Q: What does PW91 give for Pd3Au3Sn2 [R-3m] (remark: doubtful: it includes the strain energy of another functional's geometry)?
A: The ΔEf is -0.24 eV/atom.

Q: What does GGA-PBEsol give for an atomically thin sheet of Sb4Se3S3?
A: The ΔEf is -0.16 eV/atom.

Q: What does r²SCAN+rVV10 give for MnNiAl2 [No. 123] (remark: doubtful: it includes the strain energy of another functional's geometry)?
A: The ΔEf is -0.48 eV/atom.

Task: estimate the GGA-PBE result for Pt4Si3Ge [No. 6].
Answer: ΔEf -0.61 eV/atom

Task: estimate the MACE-MPA-0+D3(BJ) (machine-learned potential) result for Ga5InN6 [R3].
Answer: ΔEf -0.52 eV/atom

Q: What does LAK give for MnCoNi2 [No. 25] (remark: doubtful: it includes the strain energy of another functional's geometry)?
A: The ΔEf is -0.03 eV/atom.

Task: estimate the SevenNet-0+D3(BJ) (machine-learned potential) result for Y2GaAlO6 [No. 146].
Answer: ΔEf -3.11 eV/atom

Q: What does GGA-PBEsol give for Pb3Ti2SnO9 [P4mm]?
A: The ΔEf is -2.10 eV/atom.

Task: estimate the GGA-PBE result for Au3Ag3Sn2 [Pm].
Answer: ΔEf -0.07 eV/atom

Task: estimate the GGA-PBEsol result for PbSc2ZrO6 [No. 155].
Answer: ΔEf -2.91 eV/atom

Task: estimate the SCAN result for vacancy-ordered double perovskite rubidium hexachlorozirconate.
Answer: ΔEf -2.28 eV/atom

Task: estimate the DFT-LDA result for Pt3Se2Te4 [No. 8] (remark: doubtful: it includes the strain energy of another functional's geometry).
Answer: ΔEf -0.40 eV/atom

Q: What does WC give for TaSbO5 [No. 107]?
A: The ΔEf is -1.77 eV/atom.

Task: estimate the RPBE result for LiBiHfZrO6 [No. 82].
Answer: ΔEf -2.45 eV/atom

Task: estimate the optB88-vdW result for YHf2Nb [Pmm2] (remark: doubtful: it includes the strain energy of another functional's geometry).
Answer: ΔEf 0.20 eV/atom

Q: What does GGA-PBEsol give for an atomically thin sheet of manganese phosphorus trisulfide (MnPS3) (remark: doubtful: it includes the strain energy of another functional's geometry)?
A: The ΔEf is -0.36 eV/atom.

Task: estimate the SevenNet-l3i5 (machine-learned potential) result for InGaO3 [No. 12].
Answer: ΔEf -1.62 eV/atom

Task: estimate the PET-OMat-S (machine-learned potential) result for L21 FeCo2Si.
Answer: ΔEf -0.37 eV/atom
Measurements on FeCo2Si (Fm-3m) find a formation enthalpy of -154 kJ/mol, or -0.398 eV/atom (powder, 298 K, high-temperature direct synthesis calorimetry).

Task: estimate the AM05 result for KYSn2O6 [No. 38] (started as Amm2) (remark: doubtful: it includes the strain energy of another functional's geometry).
Answer: ΔEf -2.03 eV/atom

Q: What does DFT-LDA give for lithium niobate-type magnesium titanate (remark: doubtful: it includes the strain energy of another functional's geometry)?
A: The ΔEf is -3.27 eV/atom.
When MgTiO3 (R-3) is measured, the formation enthalpy is -1572.6 kJ/mol (298.15 K, solution calorimetry).

Task: estimate the MACE-MPA-0 (machine-learned potential) result for Pb2ZrHfO6 [P4mm].
Answer: ΔEf -2.65 eV/atom

Q: What does MACE-MPA-0 (machine-learned potential) give for distrontium cuprate (Sr2CuO3) [No. 71]?
A: The ΔEf is -2.22 eV/atom.

Task: estimate the rev-vdW-DF2 result for Sn8C7Ge [No. 156].
Answer: ΔEf 0.76 eV/atom

Task: estimate the SevenNet-0 (machine-learned potential) result for PbCdSe2 [No. 8] (remark: doubtful: it includes the strain energy of another functional's geometry).
Answer: ΔEf -0.42 eV/atom

Q: What does vdW-DF give for Ti4HfCN4 [No. 160] (remark: doubtful: it includes the strain energy of another functional's geometry)?
A: The ΔEf is -1.73 eV/atom.

Task: estimate the PW91 result for HfMoN2 [No. 12] (remark: doubtful: it includes the strain energy of another functional's geometry).
Answer: ΔEf -0.94 eV/atom

Task: estimate the DFT-LDA result for W2V2Ge3Si5 [Pm] (remark: doubtful: it includes the strain energy of another functional's geometry).
Answer: ΔEf -0.32 eV/atom

Q: What does GGA-PBEsol give for InAuB2C2 [No. 164] (remark: doubtful: it includes the strain energy of another functional's geometry)?
A: The ΔEf is 0.47 eV/atom.

Task: estimate the r²SCAN result for YInAlN3 [No. 156].
Answer: ΔEf -0.92 eV/atom

Task: estimate the MACE-MPA-0 (machine-learned potential) result for Hf2ZrGe3N8 [No. 1].
Answer: ΔEf -0.65 eV/atom

Q: What does GGA-PBEsol give for LiNb2O5 [No. 65]?
A: The ΔEf is -2.51 eV/atom.

Task: estimate the GGA-PBE result for MgGe2TeO6 [No. 225].
Answer: ΔEf -1.14 eV/atom